Simulation summary

With AM05, we obtain for mercury telluride (P6_422) (remark: doubtful) a density of states within about 0.2 eV of the Fermi level of 0.043 states/eV per atom.
Calculations on a sheet of GaI3 (on the lattice of InI3) with PBEsol yield a lowest optical phonon at the zone centre (negative if imaginary) of 40.12 cm⁻¹.
Calculations on IrWO5 (I4mm) with PBE yield a density of states within about 0.2 eV of the Fermi level of 0.605 states/eV per atom.
With SCAN, we obtain for MnCo (Pm-3m) (biaxially strained by -3% in the (111) plane) a density of states within about 0.2 eV of the Fermi level of 0.721 states/eV per atom, a mean Fermi velocity of 3.642 10⁵ m/s, a spin polarisation near the Fermi level of 77.64 %, a largest spin moment on one atom of 2.984 μB, an energy relative to the unstrained cell of 24.76 meV/atom and a mean in-plane stress, positive in tension of -14.21 GPa.
Calculations on HoEu2Rh2Ge3 (Cmcm) with PBE+U yield a lattice constant a of 4.281 Å, a lattice constant b of 11.90 Å and a lattice constant c of 14.08 Å.
With r2SCAN, we obtain for InAlN2 (P-6m2) (at 8 gigapascals) a hole mass (harmonic mean over directions) of 0.599 m_e.
With HSE06@PBE, we obtain for θ-Al2O3 (C2/m) (+0.8% uniaxial strain along [010]) a computed smallest direct gap of 6.958 eV. When unstrained Al2O3 (R-3c) is measured, the band gap is 8.8 eV.
With RPBE, we obtain for Fe5Ni3Pt2 (R-3m) a density of states within about 0.2 eV of the Fermi level of 1.331 states/eV per atom, a spin polarisation near the Fermi level of -77.06 % and a largest spin moment on one atom of 2.921 μB.